[AM05] Ti5Pt4NiGe5 (#160), 3 GPa: calculated lowest direct band-gap energy E_dir = 1.238 eV
[DD-RSH-CAM] HfAl2F8 (#12): calculated bandgap = 5.83 eV
[HSE06] Sr2SnTe3 (#164): electron effective mass = 0.24 mₑ
[PET-MAD-S 1.6 (machine-learned potential)] SnGe4Pb7 (#156): heat of formation = 0.27 eV per atom
[HSE06] SrCa5Pt3Li3 (#8), 2 GPa: volume = 26.8 Å^3/atom
[HSE06] Ag3TaSSe3 (#160): electron effective mass = 0.54 mₑ
[WC] InWN3 (#26), lattice fixed to that of YWN3: calculated bandgap = 0.54 eV
[PBEsol] CaCoNiGe2 (#119), ε_biax = -2% in the (001) plane: calculated bandgap = 0.00 eV
[HSE06] RhNiSi3Ge (#11) (remark: doubtful: it includes the strain energy of another functional's geometry): heat of formation = -0.43 eV per atom
[MS2] PbZn4Se5 (#119): calculated bandgap = 1.19 eV
[SG4] molybdenum (Mo) (#229), ε_[001] = +2.4%, uniaxial: DOS within ~0.2 eV of E_F = 0.619 states/eV per atom, Fermi-surface average of v_F = 7.885 10⁵ m/s, uniaxial normal stress (compression negative) = 9.524 GPa
[rev-vdW-DF2] Ag2TeBr6 (#148), ordering with R3 symmetry, 33% of pairs unlike: DOS within ~0.4 eV of E_F = 0.773 states/eV per atom, energy relative to the R-3 ordering with 67% unlike pairs = 168.2 meV atom⁻¹
[MACE-MPA-0 (machine-learned potential)] Ti5Ta4Cu (P4/mmm): modulus of rigidity (Hill average) = 15.40 GPa, Young's modulus (Voigt–Reuss–Hill average) = 44.38 GPa, C11 = 141.0 GPa, C12 = 138.9 GPa, C13 = 118.0 GPa, C33 = 126.3 GPa
[r2SCAN] Sr2SnSb2 (#71), lattice fixed to that of Sr2SnBi2: DOS within ~0.2 eV of E_F = 0.369 states/eV per atom
[PET-OMat-S (machine-learned potential)] GaAl2P3 (#156): heat of formation = -0.56 eV per atom
[HSE06] Hf3ZrN2Te2 (P3m1): calculated bandgap = 0.00 eV
[HISS] K3MnCl5 (#140) (remark: without LO-TO splitting): top zone-centre optical mode = 324 cm^-1
[r2SCAN] In2ZrCl6 (#162), 6 GPa: calculated bandgap = 1.26 eV
[EV93] PtTi (#166): DOS within ~0.4 eV of E_F = 1.221 states/eV per atom
[r2SCAN] β-lithium phosphate, ε_[100] = -1%, uniaxial: calculated bandgap = 6.77 eV; vs measured: unstrained Li3PO4 (Pnma): optical gap 8.16 eV (single crystal, 293 K, optical absorption edge at K = 100 cm-1)
[DD-r²SCANH] CH4N2Se (#18), 1 GPa: calculated bandgap = 4.87 eV
[LDA] C16H22O8 (#2) (remark: doubtful): electron effective mass = 8.94 mₑ
[r²SCAN+rVV10] Pb5GeO8 (P-1): volume = 15.9 Å^3/atom
[LDA] Ru3CuPtNi7 (#47): DOS within ~0.4 eV of E_F = 1.683 states/eV per atom
[r2SCAN] Ca2Ni6SiC (#166): lattice constant a = 5.317 angstrom, c-axis lattice parameter = 16.72 angstrom, mass density = 5.749 g/cm^3, average nearest-neighbor distance ⟨d_NN⟩ = 2.132 angstrom
[MACE-MPA-0 (machine-learned potential)] Ru3Ge (#194): volume = 14.1 Å^3/atom
[mBJ] CaAg2SnSe4 (#121): hole effective mass m_h* harmonically averaged over directions = 0.637 mₑ
[PBEsol] Co3Pt2 (#164), ε_biax = -0.75% in the (0001) plane: calculated bandgap = 0.00 eV
[PBEsol+D3(BJ)] C4H12F4O2Se2Sn2 (#2), ε_[100] = -2.4%, uniaxial: calculated bandgap = 3.69 eV
[HSE06] URh2Si2 (I4/mmm): DOS within ~0.4 eV of E_F = 0.323 states/eV per atom, largest on-site spin moment = 2.273 μB; vs measured: ordered moment 1.95 μB (ThCr2Si2 type, for U)
[r²SCAN+SOC] Ir2Pd2CoNi3Si4 (Fmm2): DOS within ~0.4 eV of E_F = 0.493 states/eV per atom
[HSE06] Hf2FePtSb2 (#122), ε_biax = +2.4% in the (001) plane: ε_⊥ (normal to the (001) plane) = -1.629 %